Computed values

Compound; Symmetry; System; Theory; Remark; Result; experimental value
Pb3B2O6; C2/m; scheme: MBD-FI, parts: layers; HSE06+MBD-FI; -; exfoliation energy in HSE06+MBD-FI 17.9 meV/Å²; -
beta-NaFeO2-type LISe; -; -; r2SCAN+rVV10; -; formation energy -1.03 eV per atom; -
ReGaCa2O6; P2_1/c; -; r2SCAN meta-GGA; -; "elongation of the equilibrium shape 1.08; flatness of the equilibrium shape 1.02; share of the equilibrium shape on its main form of face 33 %; mean surface energy of the equilibrium shape 1.091 J/m²; formation energy of a 5 nm particle -2.371 eV per atom; sphericity of the equilibrium shape 0.92"; -
V2AlSe; P63/mmc; no spin; r2SCAN meta-GGA; -; formation energy -0.13 eV per atom; -
LiNi4Sb12; Im-3; -; r2SCAN+rVV10; -; volume 22.8 Å³ per atom; -
Ga24In7AsO48; Cm; -; B3LYP; -; "density 5.61 g/cm³; energy above competing phases 106 meV/atom"; -
RbErZnTe3; Cmcm; -; HSE06 hybrid DFT; 4f levels left out; "calculated least direct gap 2.10 eV; calculated band gap with spin-orbit coupling 1.87 eV"; -
zirconium oxide; Pca2_1; -; HSE06 hybrid DFT; -; "calculated least direct gap 5.63 eV; calculated band gap with spin-orbit coupling 5.48 eV"; "ZrO2 (monoclinic, P21/c): smallest direct gap 5.3 eV (electron energy loss spectroscopy); ZrO2 (phase not stated): band gap 5.8 eV (indirect)"
ZnCu2GeTe2S2; Pmn2_1; -; r2SCAN meta-GGA; -; volume 22.6 Å³ per atom; -
Zr3Mg; Pm-3m; -; r2SCAN meta-GGA; -; formation energy 0.04 eV per atom; -
xanthiosite (nickel orthoarsenate); -; Vac(O)×, O-rich chemical potentials; r2SCAN+U; -; formation energy 2.69 eV; -
VTaI6; R3; -; r2SCAN meta-GGA; -; formation energy -0.64 eV per atom; -
YSc2N3; P-3m1; neutral N vacancy, N-rich; r2SCAN meta-GGA; -; formation energy 2.87 eV; -
U2CaSrO8; R-3m; Rh(Ca); the study of a defect in HSE06 (with r2SCAN's lattice and size correction); -; "defect's donor level by HSE06, below the conduction-band bottom 1.88 eV; defect's acceptor level by HSE06, above the valence-band top 2.69 eV; defect's deepest level by HSE06, from the nearer band edge 1.82 eV"; -
Zn2FeTi2Sb(PO4)6; P1; -; r2SCAN+U; the magnetic order is undecided; magnetic moment 0.14 μB per atom; -
Fe2Al3Si; Fd-3m; (111) surface; r2SCAN meta-GGA; -; "adsorption energy of H by r2SCAN -0.75 eV; adsorption energy of N by r2SCAN -2.29 eV; adsorption energy of H less that of N by r2SCAN 1.54 eV"; -
magnesium orthotitanate; Ima2; -; r2SCAN meta-GGA; -; volume 10.7 Å³ per atom; -
copper vanadium selenide; I-42m; -; r2SCAN meta-GGA; -; magnetic moment 0.00 μB per atom; -
(211) Pd8Pu surface; I4/mmm; -; r2SCAN meta-GGA; -; surface energy 1.61 J/m²; -
AgPS; Pnma; -; r2SCAN meta-GGA; -; "binding energy of a hydrogen-like acceptor 57.4 meV; orbital radius of a hydrogen-like acceptor 11.0 Å; static permittivity that screens a point charge 11.1"; -
Cr3Nb3C; Fd-3m; compare: mixture; DFT-LDA; -; calculated band gap in LDA 0.00 eV; -
AlNaP2S6; Fdd2; -; r2SCAN meta-GGA; -; magnetic moment 0.00 μB per atom; -
rock-salt ThGe; -; -; GGA-PBEsol; -; "shear modulus 45 GPa; Young's modulus 116 GPa"; -
ZnY3N; Pm-3m; -; GGA-PBEsol; -; volume 20.9 Å³ per atom; -
BaSn3S4; Pm; -; HSE06+D3; -; formation energy -1.00 eV per atom; -
(121) Cu4Y3Ge4 surface; Immm; -; r2SCAN meta-GGA; -; surface energy 1.27 J/m²; -
NiPt(CN)6; Fm-3m; -; r2SCAN meta-GGA; -; "shear modulus 18 GPa; Young's modulus 50 GPa"; -
V7RuAg8F48; R-3; -; r2SCAN meta-GGA; the magnetic order is undecided; magnetic moment 0.05 μB per atom; -
Ga4CdCu15; P4/mmm; -; GGA-PBEsol; -; magnetic moment 0.00 μB per atom; -
Ga2TeS; P3m1; -; rev-vdW-DF2; -; "density 3.92 g/cm³; energy above competing phases 184 meV/atom"; -
rhodarsenide (Rh2As); -; -; r2SCAN meta-GGA; -; bulk modulus 205 GPa; -
BiTmO3; R3c; -; r2SCAN meta-GGA; -; "depth of the self-trapped hole's level 1.37 eV; hole self-trapping energy 0.56 eV"; -